{"compound": "ordered PbHf0.5Ti0.5O3", "space_group": "#8", "system": "neutral Pb self-interstitial (Pb_i), supercell of 30 atoms", "method": "WC", "remark": "doubtful: the cell, or its vacuum, may be too small for this result", "theoretical max. energy gap near EF [eV]": 0.973, "theoretical E_LUMO − E_HOMO [eV]": 0.000}
{"compound": "In7P5As2", "space_group": "P1", "system": "neutral In vacancy (site 5 of 7), 28-atom cell", "method": "r2SCAN-L", "theoretical max. energy gap near EF [eV]": 0.573, "theoretical E_LUMO − E_HOMO [eV]": 0.000}
{"compound": "Mg3BN3", "space_group": "P4/mmm", "system": "neutral Mg vacancy (5-fold site), 56-atom cell", "method": "PBEsol", "remark": "doubtful: the moment doesn't fit the electron count, so bands are partly filled on this k-mesh", "theoretical max. energy gap near EF [eV]": 0.903, "theoretical E_LUMO − E_HOMO [eV]": 0.000}
{"compound": "InGa7Te3Se5", "space_group": "P3m1", "system": "S substituting for Se (site 3 of 5), 1 in 15", "method": "HSE06+D3(BJ)", "theoretical max. energy gap near EF [eV]": 1.129, "theoretical E_LUMO − E_HOMO [eV]": 1.129}
{"compound": "NiTa2O6", "space_group": "#136", "method": "DD-r2SCANH", "theoretical max. energy gap near EF [eV]": 4.534, "theoretical E_LUMO − E_HOMO [eV]": 4.534, "maximum atom-resolved spin moment [μB]": 1.759, "observed": "ordered moment 1.93 μB (tri-rutile, for Ni, 2 K, neutron powder diffraction)"}
{"compound": "CuGa5Te8", "space_group": "#111", "system": "neutral Ga vacancy (VGa) (site 2 of 2), supercell of 28 atoms", "method": "HSE06", "theoretical max. energy gap near EF [eV]": 0.804, "theoretical E_LUMO − E_HOMO [eV]": 0.000}
{"compound": "Cd2Ge2PAs3", "space_group": "C2", "method": "HSE06", "theoretical max. energy gap near EF [eV]": 0.772, "theoretical E_LUMO − E_HOMO [eV]": 0.772}
{"compound": "ordered Mg0.5Zn0.5O", "space_group": "#21", "method": "vdW-DF3-opt1", "theoretical max. energy gap near EF [eV]": 1.982, "theoretical E_LUMO − E_HOMO [eV]": 1.982, "observed": "Mg0.5Zn0.5O (alloy, P63mc): band gap 4.5 eV (film)"}